Computed values

* HgZnSe2 (space group R3m), -2% biaxial strain in the (0001) plane: PBEsol volume 24.9 Å³ per atom
* C14 ScFe<sub>2</sub>, (0001)-plane biaxial strain: +1%: PET-OMat-S (machine-learned potential) volume 14.3 Å³ per atom [measured: unstrained ScFe2 (Fd-3m): volume 14.53 Å³/atom (diffraction)]
* hexagonal ordered Si<sub>0.25</sub>Ge<sub>0.75</sub> (space group P-6m2): PBE volume 23.0 Å³ per atom
* 4H-carborundum (space group P6<sub>3</sub>mc), (0001)-plane biaxial strain: +3%: GFN1-xTB (tight binding) volume 11.9 Å³ per atom [measured: unstrained SiC (R3m): volume 10.33 Å³/atom (diffraction)]
* trigonal Ag1 Au3 In1 (space group P3m1): PET-OMat-S (machine-learned potential) volume 21.0 Å³ per atom
* hexagonal Al1 In1 O3 (space group P6<sub>3</sub>/mmc), uniaxial strain ε = +1% along [0001]: PBEsol volume 11.0 Å³ per atom
* Ga6AlAs7 (space group R3m), -1.5% uniaxial strain along [1-100]: PBEsol volume 22.5 Å³ per atom
* monoclinic Ca5 O7 Zn2 (space group C2/m): PBEsol volume 12.5 Å³ per atom
* cubic Al3 N4 Ti1 (space group P-43m): SevenNet-l3i5 (machine-learned potential) volume 11.2 Å³ per atom
* WVO4 (space group Cmmm): PET-OMat-S (machine-learned potential) (remark: doubtful: it relaxed to a cell whose proportions differ from the given one's by over 8%) volume 11.5 Å³ per atom
* hcp iridium, (0001)-plane biaxial strain: -3%: TPSS volume 13.9 Å³ per atom [measured: unstrained Ir (Fm-3m): volume 14.15 Å³/atom (diffraction)]
* marcasite-type nickel diarsenide: RPBE volume 17.1 Å³ per atom [measured: volume 16.29 Å³/atom (diffraction)]
* orthorhombic Nb1 Si4 Ti1 (space group Amm2): PBE volume 14.7 Å³ per atom
* dicesium tin hexaiodide double perovskite, (001)-plane biaxial strain: -1%: PBEsol volume 42.6 Å³ per atom [measured: unstrained Cs2SnI6 (Fm-3m): volume 43.67 Å³/atom (293 K, diffraction)]
* tetragonal Ba1 Hf2 O6 Pb1 (space group P4/mmm): MACE-MPA-0 (machine-learned potential) volume 14.6 Å³ per atom
* tetragonal ordered Cd<sub>0.5</sub>Zn<sub>0.5</sub>Te (space group P-4m2): PBE (remark: doubtful: the cell may not be fully relaxed) volume 32.8 Å³ per atom
* trigonal Ge2 Te5 Ti2 (space group P-3m1): rev-vdW-DF2 volume 25.8 Å³ per atom
* monoclinic Ag1 W3 (space group P2/m), (010)-plane biaxial strain: +3%: PET-OMAD-S (machine-learned potential) volume 16.4 Å³ per atom
* rhombohedral Cd1 Mg1 O6 Sn2 (space group R3): SCAN volume 12.0 Å³ per atom
* rhombohedral Al2 O6 Sr1 Ti1 (space group R32): rigid-ion Morse (force field) volume 10.6 Å³ per atom
* cubic ordered Zr<sub>0.5</sub>Ti<sub>0.5</sub> (space group Pm-3m), under an applied pressure of 15 GPa: EAM (force field) volume 18.1 Å³ per atom
* orthorhombic As3 B1 In2 (space group Imm2): PBEsol volume 22.5 Å³ per atom
* cubic Cd1 Ga4 O8 Zn1 (space group F-43m), uniaxial strain ε = +1% along [001]: PBEsol volume 11.0 Å³ per atom
* In2Ga3Al3N8 (space group Pm): PBE volume 12.3 Å³ per atom